Simulation summary

At the r2SCAN+rVV10 level, TlYO2 (R-3m) shows an average volume per atom of 16.6 A^3/atom.
According to r²SCAN, (H3O)LiSO4 (Pna21) has an average volume per atom of 9.9 A^3/atom.
At the r²SCAN level, WMoO6 (P21) shows an average volume per atom of 13.3 A^3/atom.
According to r²SCAN, MnCoSb (P4/nmm) has an average volume per atom of 16.8 A^3/atom.
According to HSE, Gd3ZrO5N (Cmc21) has an average volume per atom of 14.9 A^3/atom.
At the r²SCAN level, SmTiO2N (P21) shows an average volume per atom of 11.8 A^3/atom.
According to r²SCAN, Cu10MnPd(PO4)4 (P1) has an average volume per atom of 11.9 A^3/atom.
At the r2SCAN+rVV10 level, Pb3TaF11 (Fmmm) shows an average volume per atom of 14.4 A^3/atom.
According to r2SCAN+U, Ni13MnO14 (P-1) has an average volume per atom of 9.3 A^3/atom.
According to r²SCAN, Ba3Ni17Ga10 (P-3m1) has an average volume per atom of 15.2 A^3/atom.
At the r²SCAN level, Co8Ni (I4/mmm) shows an average volume per atom of 10.8 A^3/atom.
According to r2SCAN+rVV10, PrOs2 (P63/mmc) has an average volume per atom of 18.8 A^3/atom. In the lab, PrOs2 (Fd-3m) shows a volume of 18.75 Å³/atom (diffraction).